Computed values

optB86b-vdW run on ordered KLi4Ta0.5Nb0.5O5 (P1, triclinic), +0.8% biaxial strain in the (010) plane finished: calculated band-gap energy = 4.19 eV
DFT-PBEsol run on Ge1 Si2 (P-3m1, trigonal), +2% biaxial strain in the (0001) plane, other dimensions held finished: calculated band-gap energy = 0.44 eV
DFT-PBEsol run on Bi1 Cu1 O2 (R-3m, rhombohedral) finished: calculated band-gap energy = 0.00 eV
AM05 run on Ge2BiSb3Te8 (Cm), -0.8% uniaxial strain along [100] (remark: doubtful: the gap is so narrow that the bands may be crossed or inverted) finished: calculated band-gap energy = 0.10 eV
vdW-DF2 run on Ge2 Ni11 Te4 (P4mm, tetragonal) finished: calculated band-gap energy = 0.00 eV
PW91 run on NaBiSe2 (R-3m), on the lattice of AgBiSe2 finished: calculated band-gap energy = 0.96 eV
RPBE run on ordered Mg0.5Zn0.5TeO4 (P2, monoclinic) finished: calculated band-gap energy = 1.29 eV
DFT-PBE run on O10 P1 Ta2 V1 (Pm, monoclinic) finished: calculated band-gap energy = 0.17 eV
HSE06@PBE run on ordered Ga0.625Al0.375N (Cm, monoclinic), Cm order with 50% unlike pairs finished: calculated band-gap energy = 3.99 eV
DFT-r2SCAN run on Cs1 K1 Mg1 Se2 (P-4m2, tetragonal), at 4.5 GPa finished: calculated band-gap energy = 2.25 eV
DFT-PBE run on Mo1 S1 Te1, freestanding sheet, -2% uniaxial strain along a shortest lattice vector (remark: doubtful) finished: calculated band-gap energy = 1.02 eV
DFT (LDA) run on Al1 Ga1 O3 (R-3, rhombohedral), +3% biaxial strain in the (0001) plane finished: calculated band-gap energy = 3.38 eV; vs lab value: Al1 Ga1 O3 (alloy, R-3c): band gap = 6.45 eV (film, XPS energy-loss onset)
DFT-HSE06 run on alpha-quartz silica finished: calculated band-gap energy = 7.61 eV; vs lab value: band gap = 9.0 eV (quartz, approximate)
DFT-PBE run on Br10 K3 O1 Re2 (I4/mmm, tetragonal), -2% uniaxial strain along [001] finished: calculated band-gap energy = 0.00 eV
DFT-PBE run on Ge1 Ni6 Si2 (P-6, hexagonal), at 5 GPa finished: calculated band-gap energy = 0.00 eV
HSEsol run on rutile titanium dioxide (P42/mnm, tetragonal), +2% uniaxial strain along [100], other dimensions held finished: calculated band-gap energy = 3.28 eV; vs lab value: unstrained TiO2 (rutile, P42/mnm): band gap = 3.0 eV (direct)
PBE0@PBE run on wurtzite CdTe (P63mc), -1% biaxial strain in the (0001) plane finished: calculated band-gap energy = 2.20 eV; vs lab value: CdTe (P63mc): band gap = 1.47 eV (film, UV-Vis absorption)
revTPSS run on Ag2 Hf1 O4 Sn1 (Cm, monoclinic) finished: calculated band-gap energy = 0.00 eV
DFT-r2SCAN run on ordered Zr0.5Ti0.5O2 (Cmmm, orthorhombic) finished: calculated band-gap energy = 2.39 eV; vs lab value: Zr0.5Ti0.5O2 (alloy, Pbcn): band gap = 3.65 eV (diffuse reflectance at room temperature)
DFT-PBEsol run on GeSi5 (P-3m1) finished: calculated band-gap energy = 0.24 eV
PBE+D3(BJ) run on Mo1 S4 Ti1 (P-6m2, hexagonal), +1.5% biaxial strain in the (0001) plane finished: calculated band-gap energy = 0.00 eV
DFT-PBEsol run on L12 Fe3Pt (Pm-3m), +2.4% biaxial strain in the (001) plane finished: calculated band-gap energy = 0.00 eV
GW (G0W0 from PBE) run on wurtzite magnesium telluride, -1.5% biaxial strain in the (0001) plane finished: calculated band-gap energy = 3.72 eV; vs lab value: unstrained MgTe (β, wurtzite, P63mc): band gap = 3.49 eV (direct)
HSE06@PBE run on theta-alumina, -1.6% uniaxial strain along [010] finished: calculated band-gap energy = 6.80 eV; vs lab value: unstrained Al2O3 (θ, C2/m): band gap = 7.4 eV
DFT-HSE06 run on magnesium hafnate (R3m, rhombohedral) finished: calculated band-gap energy = 3.31 eV
LDA (VWN) run on cubic diamond (carbon) finished: calculated band-gap energy = 4.12 eV; vs lab value: band gap = 5.5 eV (diamond, 300 K)
PBE0@PBE run on ordered Mg0.5Zn0.5O (C2/m, monoclinic) finished: calculated band-gap energy = 4.82 eV; vs lab value: Mg0.5Zn0.5O (alloy): band gap = 4.5 eV (film)
HSE06@PBE run on Hf1 O6 Sn1 Sr2 (P4/mmm, tetragonal) finished: calculated band-gap energy = 4.49 eV
revPBE run on wurtzite aluminum nitride, +1.6% uniaxial strain along [0001] finished: calculated band-gap energy = 4.02 eV; vs lab value: unstrained AlN (hexagonal, P63mc): band gap = 6.0 eV
HSE06@PBE run on calcium fluoride (Fm-3m, cubic), +0.5% biaxial strain in the (001) plane finished: calculated band-gap energy = 9.13 eV; vs lab value: unstrained CaF2 (Fm-3m): band gap = 11.8 eV
HSE06@PBE run on ordered Sn1.5Si1.5N4 (Pm, monoclinic), +2.4% biaxial strain in the (010) plane finished: calculated band-gap energy = 2.40 eV
GW (G0W0 from PBE) run on ordered K3OBr0.5I0.5 (P4/mmm, tetragonal) finished: calculated band-gap energy = 1.96 eV